We ran r2SCAN+D4 on triclinic BiAsI3Br3 (P-1, no. 2) and found that its average volume per atom is 38 Å³/atom.
When monoclinic MoFe2Li3O6 (C2/m, no. 12) is calculated with r²SCAN, the average volume per atom is 9 Å³/atom.
When hexagonal MoZrGe (P-62m, no. 189) is calculated with r²SCAN, the average volume per atom is 18 Å³/atom.
We ran r2SCAN+U+rVV10 on TlMnO(OH)3 (P-1) and found that its average volume per atom is 10 Å³/atom.
We ran r²SCAN on YHg2 (I4/mmm) and found that its average volume per atom is 24 Å³/atom. When YHg2 (P6/mmm) is measured, the volume is 23.23 Å³/atom (diffraction).
We ran GGA-PBE on rhombohedral Mo2K3F9 (R3m, no. 160) and found that its average volume per atom is 17 Å³/atom.
We ran r2SCAN+rVV10 on orthorhombic GdSb2 (Cmce, no. 64) and found that its average volume per atom is 28 Å³/atom.
When RbPCl6 (R-3m) is calculated with r2SCAN+rVV10, the average volume per atom is 27 Å³/atom.